Computed values

Ca2CdPd2 (C2/m, No. 12) by HSE => calculated bandgap energy 0.00 eV
LiMgSb (P63mc, No. 186) by r²SCANh => calculated bandgap energy 1.91 eV
MgVPO2F8 (Cm) by HSE06+D3(BJ) => calculated bandgap energy 4.02 eV
HfSn3S7Se (R3m, No. 160) by HSE12 => calculated bandgap energy 1.75 eV
InAlS3 (C2/m, No. 12) by HSE06+D3(BJ) => calculated bandgap energy 2.47 eV
ditin trioxide (C2/m, No. 12), -1% biaxial strain in the (001) plane by GW (G0W0 from PBEsol) => calculated bandgap energy 2.18 eV
NiCuAs (F-43m) by r²SCAN => calculated bandgap energy 0.00 eV
ordered In0.75Al0.25P0.5As0.5 (P3m1, No. 156), -4.5% uniaxial strain along [1-100], other dimensions held by HSE => calculated bandgap energy 1.08 eV
CSi3 (P-4m2, No. 115) by MS-PBEl => calculated bandgap energy 0.00 eV
BaVBiO6 (P312) by r²SCAN => calculated bandgap energy 1.26 eV
lanthanum orthoniobate (I41/amd, No. 141) by HSE => calculated bandgap energy 5.68 eV [measured: LaNbO4 (monoclinic fergusonite, C2/c): band gap 4.35 eV (powder, UV-vis diffuse reflectance)]
CaTiF6 (Fm-3m) by MS0 => calculated bandgap energy 5.46 eV
NiAu2Zn (Fm-3m, No. 225) by LAK => calculated bandgap energy 0.00 eV
MgGeAsP (I212121, No. 24) by HSE => calculated bandgap energy 1.96 eV
CaPd2Sn (R-3m, No. 166), +4.5% uniaxial strain along [1-100] by MVS => calculated bandgap energy 0.00 eV
K2CaPbO4 (P2/m, No. 10) by evGW@r²SCAN => calculated bandgap energy 3.27 eV
ScInN2 (Pmmn), -2% uniaxial strain along [001] by WC => calculated bandgap energy 1.78 eV
RbKMgH4 (I4mm) by PBE0 => calculated bandgap energy 5.10 eV
Al4PAs2Sb (I-4) by mTASK => calculated bandgap energy 2.16 eV
ordered Mg0.25Hg0.25Zn0.25Cd0.25Te (Cm, No. 8) by DD-PBE0 => calculated bandgap energy 1.28 eV
spinel magnesium orthogermanate by HSE => calculated bandgap energy 5.21 eV [measured: Mg2GeO4 (spinel, Fd-3m): optical gap 5.1 eV (film, spectroscopic ellipsometry)]
TaNb3N4O4 (Cm) by PBE0 => calculated bandgap energy 3.59 eV
CdAs2 (I4122), -2.25% uniaxial strain along [110], other dimensions held by TM => calculated bandgap energy 0.45 eV [measured: unstrained CdAs2 (I4122): band gap 1.0 eV (298 K)]
RbLi2SbBr6 (R-3), +1.6% biaxial strain in the (0001) plane by r²SCAN => calculated bandgap energy 3.22 eV